DFT results

With DFT (PBE), we obtain for La₂H₅ [I4₁/amd] a density of states within about 0.4 eV of the Fermi energy of 0.190 states/eV per atom.
Calculations on SrLaCuBO5 [P4bm] with DFT (PBE) yield a density of states within about 0.4 eV of the Fermi energy of 0.101 states/eV per atom.
With DFT-LDA, we obtain for Vac_Ge⁰ in GeSb₂Te₄ [R3m] (28-atom cell, chemical potentials of the pure elements) (remark: doubtful: it includes the strain energy of another functional's geometry) a defect formation enthalpy ΔHf of 1.28 eV.
Calculations on a (110)-oriented surface of YHg [Pm3̄m] (film 13.0 angstroms in thickness) with r2SCAN meta-GGA yield a density of states within about 0.2 eV of the Fermi energy of 0.763 states/eV per atom.
Calculations on Mg₂Cd₄SSe₅ [P3m1] with DFT (PBE) yield a density of 4.544 g/cc, a mean distance to the closest neighbouring atom of 2.617 Å, an a-axis lattice constant of 4.309 Å, a c-axis lattice parameter of 21.02 Å and a mean Cd–neighbor distance (4 nearest neighbors) of 2.650 Å.
Calculations on LiPSe₂ [Cc] (ε_biaxial = +2.4%, strain plane (100) in the ordered-cell basis) with DFT-LDA yield a computed widest DOS gap near the Fermi level EF of 1.080 eV and a computed energy of the lowest unoccupied state relative to the highest occupied state of 1.080 eV.
Calculations on SnO₂ [P3₂21] with MACE-MPA-0 (machine-learned potential) yield a volume per atom of 19.4 A^3/atom. Experimentally, SnO2 (P42/mnm) has a volume of 11.91 Å³/atom (diffraction).
Calculations on In₂Ga₂AlP₅ [R3m] with DFT (PBE) (remark: without LO-TO splitting) yield a maximum zone-center phonon frequency (no LO-TO splitting) of 428 cm^-1.